First-principles data

Compound & Symmetry & System & Method & Remark & Result & measured \\
\hline
AgTe$_2$O$_5$ & #15 & (001)-plane biaxial strain: +1.6%, cell clamped out of plane & r²SCAN+D3(BJ) & - & density of states within about 0.4 eV of the Fermi energy 0.250 states/eV per atom; E$_{strain}$ 2.420 meV/atom; mean biaxial stress (tension positive) 1.854 GPa & - \\
YNi2C2 & Fddd & - & DFT (PBEsol) & - & min. optical phonon freq. at Γ (imag. as negative) 38.39 1/cm & - \\
ordered Hf$_{0.5}$Ti$_{0.5}$Cr$_2$ & #51 & -1.5% axial strain in the [100] direction & PET-OMat-S (machine-learned potential) & - & E$_{strain}$ 1.756 meV/atom; applied uniaxial stress (σ > 0 for tension) -2.633 GPa & - \\
Cr$_5$MgSe$_8$ & #216 & - & DFT (r2SCAN) & - & calculated band gap 0.00 eV & - \\
FeV$_2$ & #164 & cell parameters taken from V$_2$Ru & DFT (r2SCAN) & doubtful & density of states within about 0.2 eV of the Fermi energy 1.161 states/eV per atom; average v$_F$ 2.507 10⁵ m/s; spin polarization near E$_F$ 55.64 %; highest spin moment of any atom 2.340 μB & - \\
Al$_3$Hf$_4$ & #191 & biaxial ε$_∥$ = +1.5%, (0001) plane & DFT (PBEsol) & - & cell volume per atom 19.1 A^3/atom & - \\
CS$_2$ & #136 & under an applied pressure of 1 GPa & DFT-LDA & - & calculated smallest valence-to-conduction band gap at the same k-point 2.297 eV & - \\
Na4CsH5 & R-3m & - & PET-MAD-S 1.6 (machine-learned potential) & - & cell volume per atom 17.0 A^3/atom & - \\
ordered Hf$_{0.5}$Ti$_{0.5}$Ir$_2$Zn & #123 & P4/mmm atomic arrangement with 33% mixed pairs & DFT (r2SCAN) & - & unit-cell parameter a 4.469 Å; cell parameter along the c axis 5.946 Å; density 15.75 g cm⁻³; nearest-neighbor distance averaged over all atoms 2.675 Å & - \\
InSiO$_3$ & #162 & - & hybrid DFT (HSE06) & - & calculated smallest valence-to-conduction band gap at the same k-point 3.501 eV; orientationally averaged effective hole mass (harmonic average) 0.971 mₑ & - \\
Nb$_2$PtS$_4$Se$_2$ & #12 & biaxial ε$_∥$ = +2.4%, (010) plane & rVV10 & - & calculated band gap 0.00 eV & - \\
UCd$_{2}$P$_{2}$O$_{10}$ & C2/m & - & PBEsol+U & doubtful & electron effective mass 6.12 mₑ & - \\
NbSrB$_4$ & #191 & - & PET-OMat-S (machine-learned potential) & - & Voigt–Reuss–Hill shear modulus 160.9 GPa; Hill Young's modulus E$_H$ 374.4 GPa; single-crystal elastic constant C11 437.9 GPa; single-crystal elastic constant C12 35.05 GPa; single-crystal elastic constant C13 106.2 GPa; single-crystal elastic constant C33 303.2 GPa & - \\
Ir$_3$Fe & #221 & - & HISS & not the ground state; doubtful & cell volume per atom 13.0 A^3/atom & - \\
Ir$_7$Zr & #225 & +1% axial strain in the [110] direction & GFN1-xTB (tight binding) & - & cell volume per atom 16.5 A^3/atom & - \\
ordered Si$_{0.5}$Sn$_{0.5}$ & #91 & under +3.6% shear between [100] and [001] & DFT (r2SCAN) & - & nearest-neighbor distance averaged over all atoms 2.515 Å; minimum first-shell coordination distance d$_{min}$ of Sn 2.595 Å; maximum first-shell bond length around tin 2.762 Å & - \\
LaLuCu2Ni2 & P-3m1 & on the lattice of LaScCu2Ni2 & hybrid DFT (HSE06) & - & density of states within about 0.2 eV of the Fermi energy 0.366 states/eV per atom & - \\
ordered Cs$_{0.5}$K$_{1.5}$S & #69 & - & DFT (r2SCAN) & - & energy relative to the P$\bar{4}$m2 ordering -2.343 meV/atom & - \\
Zr$_3$Se$_2$ & #139 & under an applied pressure of 4.5 GPa & HSE06+D3(BJ) & - & density of states within about 0.2 eV of the Fermi energy 0.307 states/eV per atom & - \\
SnCd$_2$MgSe$_4$ & #44 & - & DFT (r2SCAN) & - & density of states within about 0.2 eV of the Fermi energy 0.082 states/eV per atom & - \\
Zn$_7$CaO$_8$ & #156 & - & MACE-MPA-0+D3(BJ) (machine-learned potential) & without LO-TO splitting & ω$_{max}$(Γ) 522 1/cm & - \\
octahydridosilsesquioxane (Si$_2$O$_3$H$_2$) & #148 & - & HSE06+D3 & - & cell volume per atom 12.8 A^3/atom & volume = 12.79 Å³/atom (100 K, diffraction) \\
CdAg$_2$GeS$_3$Te & #6 & - & hybrid DFT (HSE06) & - & density 5.103 g cm⁻³; nearest-neighbor distance averaged over all atoms 2.395 Å; unit-cell parameter a 6.983 Å; unit-cell parameter b 8.444 Å; cell parameter along the c axis 7.179 Å; cell angle beta (conventional cell) 106.2 degrees & - \\
Y5AgIn4 & P4/mmm & - & PET-OMat-S (machine-learned potential) & - & Voigt–Reuss–Hill shear modulus 26.07 GPa; Hill Young's modulus E$_H$ 67.99 GPa; single-crystal elastic constant C11 79.25 GPa; single-crystal elastic constant C12 41.19 GPa; single-crystal elastic constant C13 51.92 GPa; single-crystal elastic constant C33 72.68 GPa & - \\
Zn$_2$Au$_2$La & #139 & - & MS2 & - & cell volume per atom 20.2 A^3/atom & - \\
Mg$_4$RbPAs$_2$ & #123 & - & DFT-LDA & - & calculated smallest valence-to-conduction band gap at the same k-point 1.148 eV & - \\
cubic perovskite TlNiF3 & Pm-3m & - & DFT (PBEsol) & - & electron effective mass 1.42 mₑ & - \\
MoP$_2$ & #36 & - & DFT (PBEsol) & - & density of states within about 0.2 eV of the Fermi energy 0.165 states/eV per atom & - \\
Ta$_2$SC & #194 & - & DFT-LDA & doubtful: it includes the strain energy of another functional's geometry & formation energy per atom -0.91 eV/atom & - \\
Bi$_2$NiRuTi$_2$ & #122 & (001)-plane biaxial strain: +1.6%, cell clamped out of plane & hybrid DFT (HSE06) & - & electron effective mass 0.76 mₑ & - \\
TiNiB & P-3m1 & - & TPSS & doubtful: it includes the strain energy of another functional's geometry & formation energy per atom -0.47 eV/atom & - \\
CF4 & Cmc21 & - & HSE06+D3 & - & calculated band gap 11.73 eV & - \\